{"compound": "InGa7O12", "space_group": "P-1", "method": "r²SCAN", "remark": "without LO-TO splitting", "ω_max(Γ) [cm^-1]": 760}
{"compound": "Cu2La2O2STe", "space_group": "No. 99", "method": "r²SCAN", "remark": "without LO-TO splitting", "ω_max(Γ) [cm^-1]": 440}
{"compound": "MnNbMoO6", "space_group": "P42nm", "method": "r2SCAN+U", "remark": "without LO-TO splitting", "ω_max(Γ) [cm^-1]": 826}
{"compound": "Hg2Se3Zn", "space_group": "No. 9", "method": "r2SCAN+rVV10", "remark": "without LO-TO splitting", "ω_max(Γ) [cm^-1]": 213}
{"compound": "3R-silver indium oxide", "method": "r²SCAN", "remark": "without LO-TO splitting", "ω_max(Γ) [cm^-1]": 611, "observed": "highest zone-centre phonon 614 cm⁻¹ (3-layer polytype, powder, Raman)"}
{"compound": "La2O4Zn", "space_group": "No. 12", "method": "r²SCAN", "remark": "has imaginary modes; without LO-TO splitting", "ω_max(Γ) [cm^-1]": 665}
{"compound": "C2Cs2KO6", "space_group": "No. 12", "method": "r²SCAN", "remark": "without LO-TO splitting", "ω_max(Γ) [cm^-1]": 1353}
{"compound": "CoI4Rb2", "space_group": "No. 11", "method": "r2SCAN+U+rVV10", "remark": "without LO-TO splitting", "ω_max(Γ) [cm^-1]": 211}
{"compound": "LiF", "space_group": "Fm-3m", "method": "r²SCAN", "remark": "without LO-TO splitting", "ω_max(Γ) [cm^-1]": 319, "observed": "highest zone-centre phonon 305.2 cm⁻¹"}
{"compound": "C3Mn7", "space_group": "No. 62", "method": "r²SCAN", "remark": "has imaginary modes; without LO-TO splitting", "ω_max(Γ) [cm^-1]": 563}
{"compound": "Al2CrLa3O9", "space_group": "No. 164", "method": "r2SCAN+U", "remark": "has imaginary modes; without LO-TO splitting", "ω_max(Γ) [cm^-1]": 799}
{"compound": "ReTe2Cl12", "space_group": "P-1", "method": "r2SCAN+rVV10", "remark": "without LO-TO splitting", "ω_max(Γ) [cm^-1]": 366}